Computed values

TM predicts that SnCdAsSb in Cc, #9 (remark: doubtful: it includes the strain energy of another functional's geometry) has a formation energy of 0.00 eV per atom.

r²SCAN+SOC gives BaZnO2 in P3121 (-2.4% uniaxial strain along [0001]) a volume of 16.6 Å³ per atom. Experimentally, unstrained BaZnO2 (P3121) has a volume of 16.84 Å³/atom (diffraction).

WC gives α′-InAg3 in Pm-3m, #221 (+1% strain along [111], no Poisson relaxation) (remark: doubtful: the k-mesh, or the interpolation on it, may be too coarse) an energy relative to the unstrained cell of 0.627 meV/atom and a uniaxial stress, positive in tension of 1.204 GPa.

r2SCAN gives HfRuSn in F-43m a formation energy of -0.36 eV per atom.